Ca₂BiSb₂ in No. 71 ((100) in-plane biaxial strain of +2.4%) was studied in PBEsol+D3(BJ), where its volume equals 28.6 Å³/atom. Zr₂VAl₃ in No. 166 (uniaxial strain ε = -2.4% along [0001]) was studied in HSE12s (remark: doubtful), where its volume equals 17.7 Å³/atom. Within r2SCAN, PtPd₂Si₄ in No. 166 (at a pressure of 3 GPa) is found to have a volume of 15.6 Å³/atom. Within HSE06, Nb₃VW₂ in No. 156 is found to have a volume of 16.3 Å³/atom. Within SevenNet-0 (machine-learned potential), CaGeSeO₆ in No. 149 is found to have a volume of 12.1 Å³/atom. Within OFR2, RhSbSe in No. 198 (at a pressure of 10 GPa) is found to have a volume of 18.5 Å³/atom. Within PBEsol, MgZnSSe in No. 25 is found to have a volume of 22.5 Å³/atom. Within r2SCAN, Zn₄SbPN₆ in No. 8 is found to have a volume of 11.7 Å³/atom. CdAg2VS4 in I-4 was studied in r²SCAN+rVV10, where its volume equals 22.4 Å³/atom. Within r2SCAN, Cs₂TiTeO₆ in No. 225 is found to have a volume of 13.6 Å³/atom. Heusler TiCu₂Al was studied in EAM (force field), where its volume equals 14.5 Å³/atom. Experiment gives it a volume of 13.66 Å³/atom (diffraction). Within PBEsol, In5P4Sb in Imm2 (-3.6% biaxial strain in the (100) plane) is found to have a volume of 25.8 Å³/atom.